According to DFT (r2SCAN), K3NpO4(OH)2·2H2O (#14) has a static dielectric constant κ of 6.5.
According to DFT (r2SCAN), Ag2Cr2SbS6 (#12) (300 K) has a median mean free path Λ of thermal energy carriers of 26 nm, a median group velocity vg of the heat carriers of 2.7 km/s and a thermal-conductivity-weighted median phonon lifetime of 10 ps.
According to DFT (r2SCAN), CaMgNiH4 (#198) has a maximum thickness-shear-mode (TSM) coupling coefficient k² of 4.0 %, a maximum effective transverse piezoelectric coefficient e31,f of 0.56 C/m² and a largest piezoelectric energy harvesting (PEH) figure of merit of 1.5 GPa.
According to r2SCAN+rVV10, 2H-tungsten diselenide has a dω/dP of the highest-frequency phonon of 2.2 cm-1/GPa, a Grüneisen parameter of the highest-frequency mode of 0.28, a min. Grüneisen γ (modes ≥ 50 cm-1) of 0.16 and a bulk modulus of 39 GPa. In experiments on it, the bulk modulus is 72 GPa.
At the DFT (r2SCAN) level, YSb5O12 (R-3m) (at 300 K) shows an a-axis κph within one 100 nm crystallite of 1.3 W/(m K), a b-axis lattice thermal conductivity of a single 100 nm grain of 1.3 W/(m K) and a κL along c in a single 100 nm grain of 0.93 W/(m K).
According to r2SCAN + spin-orbit coupling, mobile holes (h⁺) in Pb3TiO5 (#4) has a Seebeck coefficient α for a doping density of 1e+18/cm³ at 900 K of 708 μV/K, a Seebeck coefficient α for a doping density of 1e+19/cm³ at 900 K of 510 μV/K, a Seebeck coefficient α for a doping density of 1e+20/cm³ at 900 K of 315 μV/K and a Seebeck coefficient α for a doping density of 1e+21/cm³ at 900 K of 137 μV/K.
At the DFT (r2SCAN) level, CaBiO3 (#146) shows an average volume per atom of 14.9 Å^3/atom.
According to hybrid DFT (HSE06), Zn3CoAl8O16 (#115) has an optical permittivity ε_opt of 3.18, an optical index n of 1.78, a Δn of 0.000, a sub-gap reflectivity R of 0.079 and an electronic polarizability of 26.6 Å³ per formula unit.
At the DFT (r2SCAN) level, MnP-type PtGe (Pnma) shows a directionally averaged linear thermal expansion coefficient αL at 1000 K of 12.4 ×10⁻⁶ K⁻¹.
According to DFT (r2SCAN), indium nitride (#216) (300 K) has a phonon frequency at which cumulative κ_lat reaches 50% of the total of 94 1/cm and a phonon frequency at which cumulative κ_lat reaches 90% of the total of 162 1/cm.
According to DFT (r2SCAN), CrSi2 (Fddd) (remark: without LO-TO splitting) has a maximum zone-center phonon frequency (no LO-TO splitting) of 512 1/cm. When CrSi2 (P6422) is measured, the highest zone-centre phonon is 456 cm⁻¹ (single crystal, 295 K, circularly polarised Raman).
According to DFT (r2SCAN), BaZnAlF7 (P21/c) has a frequency of the strongest IR mode of 588 1/cm, an integrated intensity of the strongest infrared absorption band of 414 km/mol, an IR intensity summed over all modes of 2726 km/mol and a frequency of the highest polar LO mode of 676 1/cm.
According to DFT (r2SCAN), copper(III) oxide (#65) has an average on-site IFC (Cu) of 322 N/m and an average on-site IFC (O) of 205 N/m.
At the DFT (r2SCAN) level, ytterbium phosphate (#88) (600 K) shows a third- to second-order force ratio F3/F2 in percent at classical thermal displacements of 18, a percentage of the inverse lifetime of heat-carrying phonons due to four-phonon collisions of 7 and a percentage of κ_lat carried by phonon coherences of 11.
At the HSE06 + spin-orbit coupling level, mobile holes (h⁺) in TaRuAs (#216) shows a Seebeck coefficient α for a doping density of 1e+18/cm³ at 300 K of 578 μV/K, a Seebeck coefficient α for a doping density of 1e+19/cm³ at 300 K of 382 μV/K, a Seebeck coefficient α for a doping density of 1e+20/cm³ at 300 K of 200 μV/K and a Seebeck coefficient α for a doping density of 1e+21/cm³ at 300 K of 74 μV/K.
At the r2SCAN + spin-orbit coupling level, electron carriers in β-tin monosulfide (#63) (remark: The undoped crystal's own electrons and holes change the coefficient by 10 μV/K or more up to 10¹⁸ per cm³ at 600 K and up to 10¹⁹ at 900 K, and the second set's often at heavier doping and lower temperature too. Those values, of which some even have their sign reversed, hang on the gap, and on giving electrons and holes the same relaxation time. r2SCAN usually makes a gap too narrow. HSE06 gives these bands a gap of 0.55 eV) shows a Seebeck coefficient α for a doping density of 1e+18/cm³ at 300 K of -365 μV/K, a Seebeck coefficient α for a doping density of 1e+19/cm³ at 300 K of -178 μV/K and a Seebeck coefficient α for a doping density of 1e+20/cm³ at 300 K of -51 μV/K.